Simulation summary

[PET-OMat-S (machine-learned potential)] RuCoIr6 in P4/mmm: energy of formation = 0.0 eV per atom
[GGA-PBEsol] tetragonal P1 Se1 U1 in #129: lattice constant a = 3.826 Å, lattice constant c = 8.092 Å, density = 9.755 g/cm³, mean distance to the nearest neighbour = 2.791 Å, shortest distance from U to its first shell of neighbours = 2.834 Å, longest distance from U to its first shell of neighbours = 3.034 Å [experiment: a = 3.951, c = 8.185 Å (X-ray powder diffraction)]
[r²SCAN] La2PdNiSb2 in P-6m2: volume = 25 Å³ per atom
[GGA-PBEsol] rhombohedral Fe6 Ir1 Si1 in #166, lattice parameters set to Fe6IrGa values: transverse speed of sound in a polycrystal = 2.696 km/s, elastic Debye temperature = 395.0 K
[optB88-vdW] triclinic C18H12N4 in #2 (remark: doubtful: it includes the strain energy of another functional's geometry): energy of formation = 0.0 eV per atom
[LDA] rhombohedral phosphorus in #166: hole mass (harmonic mean over directions) = 1.062 m_e [experiment: P (black phosphorus, Cmce): hole mass 0.436 m_e (single crystal, cyclotron mass, field perpendicular to ab plane, 10.4 meV, cyclotron resonance)]
[HSE] rhombohedral Au1 Ba1 Cu2 in #166: bulk modulus = 50 GPa
[HSE12s] orthorhombic Bi1 Ti2 W1 Zr4 in #38: computed band gap = 0.0 eV
[r2SCAN+D3(BJ)] tetragonal Al1 Ni5 Se2 in #139, +1.5% (001) biaxial strain: density of states within about 0.2 eV of the Fermi level = 0.548 states/eV per atom, energy relative to the unstrained cell = 2.867 meV/atom, mean in-plane stress, positive in tension = 2.058 GPa
[r²SCAN] monoclinic Al1 In1 Zr4 in #6: computed band gap = 0.0 eV
[GGA-PBEsol] Fe3CuPtNi7 in Pmmm: net moment = 1.1 μB per atom
[GGA-PBEsol] tetragonal Fe2 Ru1 Ta1 in #123: energy of formation = -0.1 eV per atom
[SevenNet-l3i5 (machine-learned potential)] NdIrP in I41md: energy of formation = -1.2 eV per atom
[GGA-PBEsol] tetragonal Hf1 Rh1 in #123, lattice parameters set to TiRh values: bulk modulus = 350 GPa
[r²SCAN] tetragonal Co2 Ga1 Hf2 Pt2 Zn1 in #115, under 1.5 GPa pressure: net moment = 0.4 μB per atom
[HSE] trigonal Mg1 Mn3 Se2 Te2 in #156, lattice parameters set to MgZn3Se2Te2 values: computed band gap = 1.6 eV